Q: What does r2SCAN give for a (101)-oriented Ba2 La4 O2 Sb3 surface (space group I4/mmm) (9.7 Å film)?
A: The WF is 2.45 eV.

Task: estimate the SevenNet-l3i5 (machine-learned potential) result for Ge2 Nb1 Si2 W1 (space group C2/m).
Answer: cell volume per atom 15.0 A^3/atom

Q: What does rev-vdW-DF2 give for an ultrathin sheet of S7 Se1 Sn3 Ti1 (space group Pm) (1 layer)?
A: The ionization energy is 6.25 eV.

Task: estimate the PBEsol result for Sc4AsPSb2 (space group P4/mmm).
Answer: cell volume per atom 21.8 A^3/atom

Q: What does PBE0-1/3 give for Se substituting for Br (next to 2 Ge and 1 Mn) in Mn2GeBr6 (space group C2/m) (1 in 24)?
A: The theoretical maximum gap around the Fermi energy is 3.289 eV, the net spin magnetization integrated over the cell is 39 μ_B and the max. atomic spin moment m<sub>s</sub> is 4.595 μ_B.

Task: estimate the HSE06 result for a (100)-oriented As1 Sc1 Sr1 surface (space group I4/mmm) (6.6 Å film).
Answer: WF 3.00 eV

Task: estimate the r2SCAN result for the (10-10) surface of NiIn6Bi2 (space group P-62m) (6.9 Å film).
Answer: surface formation energy 0.33 J m⁻²

Task: estimate the PBEsol result for a (100)-oriented strontium molybdate surface (space group Cmcm) (3.8 Å film).
Answer: surface formation energy 0.29 J m⁻²

Q: What does HSE06 give for Cl substituting for O in Ba2RuInO6 (space group Fm-3m) (1 in 18) (remark: not the ground state)?
A: The substitutional energy is 2.02 eV.

Q: What does HSE06 give for Cd replacing Al (Cd<sub>Al</sub>) in MgCu2-type lanthanum dialuminide (1 in 32) (remark: doubtful: it includes the strain energy of another functional's geometry)?
A: The substitutional energy is 0.41 eV.

Q: What does PBEsol give for a (010)-oriented film of Al2 Pt3 Zn1 Zr3 (about 12 Å thick ({10-10} on the underlying hexagonal axes), with Cu for the outermost Pt)?
A: The density of states within about 0.2 eV of the Fermi energy is 0.785 states/eV per atom.

Q: What does r2SCAN+SOC give for Ca2HfPt7P3 (space group I-4m2)?
A: The density of states within about 0.4 eV of the Fermi energy is 0.324 states/eV per atom.

Q: What does PBEsol give for a (100)-oriented Ag1 Ca1 Pd1 Si2 surface (space group I-4m2) (8.4 Å film)?
A: The surface formation energy is 1.20 J m⁻².

Task: estimate the PBEsol result for the neutral Ag vacancy (V<sub>Ag</sub>) (site 1 of 3) in Ag5 La1 Zn7 (space group C2) (26-atom cell).
Answer: average nearest-neighbor outward relaxation at the defect site -0.148 Å and maximum host-atom displacement Δr<sub>max</sub> 1.517 Å

As measured, Ca3 O1 Si1 (Imma) has a band gap of 0.87 eV (powder, diffuse reflectance).
Q: What does HISS give for Ca3 O1 Si1 (space group Imma)?
A: The theoretical maximum gap around the Fermi energy is 0.812 eV and the theoretical gap between the highest occupied and lowest unoccupied levels is 0.812 eV.

Task: estimate the MACE-MPA-0 (machine-learned potential) result for Ca3Y3P3TeS2 (space group Cm).
Answer: cell volume per atom 24.7 A^3/atom

Q: What does r2SCAN+SOC give for the neutral Al vacancy (V<sub>Al</sub>) (next to 8 Al, 1 Mo, 1 Ti and 2 W) in Al9 Mo1 Ti1 W1 (space group Fmm2) (36-atom cell)?
A: The density of states within about 0.4 eV of the Fermi energy is 0.238 states/eV per atom.

Task: estimate the r2SCAN+SOC result for Rb replacing Cs (Rb<sub>Cs</sub>) in Br6 Ca1 Cs1 In1 (space group P312) (1 in 6).
Answer: substitutional energy 0.18 eV

Task: estimate the PBEsol result for Ca1 Cu1 Mg1 (space group P4/nmm).
Answer: density of states within about 0.2 eV of the Fermi energy 0.613 states/eV per atom

Q: What does r2SCAN give for the (100) surface of Ni4Cu3Zn (space group I4/mmm) (5.9 Å film)?
A: The average nearest-neighbor distance is 2.396 Å, the geometric slab thickness excluding atomic radii is 4.122 Å and the shortest interatomic contact is 2.361 Å.

Task: estimate the rVV10 result for an ultrathin sheet of In2 S1 Se1 Te1 (space group Cm) (3 layers).
Answer: cleaving energy 0.28 J m⁻²

Task: estimate the HSE06 result for Ru replacing Fe (Ru<sub>Fe</sub>) in Ac2 Fe1 N3 (space group Immm) (1 in 6) (remark: doubtful).
Answer: theoretical maximum gap around the Fermi energy 0.746 eV and theoretical gap between the highest occupied and lowest unoccupied levels 0.746 eV

Task: estimate the r2SCAN result for N replacing S (N<sub>S</sub>) (site 5 of 5) in S5 Se1 Te2 Zr4 (space group Pm) (1 in 15) (remark: doubtful: it includes the strain energy of another functional's geometry).
Answer: substitutional energy 0.96 eV

Q: What does r2SCAN+rVV10 give for O5 V1 Y2 (space group C2/c)?
A: The max. atomic spin moment m<sub>s</sub> is 0.688 μ_B.

Task: estimate the PBEsol result for Ni1 Rh1 Ta5 V1 (space group Pmm2).
Answer: cell volume per atom 15.8 A^3/atom

Q: What does HSE06 give for the (11-20) surface of Ti2GeN (space group R-3m) (7.5 Å film) (remark: doubtful: it includes the strain energy of another functional's geometry)?
A: The surface formation energy is 1.82 J m⁻².

Task: estimate the PBEsol result for Ru substituting for Sc in scheelite-type ScVO4 (space group I41/a) (1 in 10).
Answer: net spin magnetization integrated over the cell 1 μ_B and max. atomic spin moment m<sub>s</sub> 0.676 μ_B

Q: What does HISS give for the (001) surface of SrAg2Te2 (space group C2/c) (10.1 Å film)?
A: The theoretical energy gap is 2.64 eV.

Task: estimate the HSE06 result for Cd replacing Pd (Cd<sub>Pd</sub>) (12-fold site) in Cu4 La1 Pd8 (space group C2/m) (1 in 16).
Answer: substitutional energy -0.41 eV

Q: What does PBEsol give for Ti2TaMo2 (space group R-3m)?
A: The lowest optical phonon frequency at Γ (imaginary shown as negative) is 158.0 cm^-1.

Task: estimate the PBEsol result for S replacing C (S<sub>C</sub>) in C1 N3 Nb3 Ti1 (space group Pm-3m) (1 in 4).
Answer: substitutional energy 1.33 eV

Q: What does r2SCAN give for N8 Nb1 Ti7 (space group R-3m)?
A: The enthalpy of formation is -1.85 eV/atom.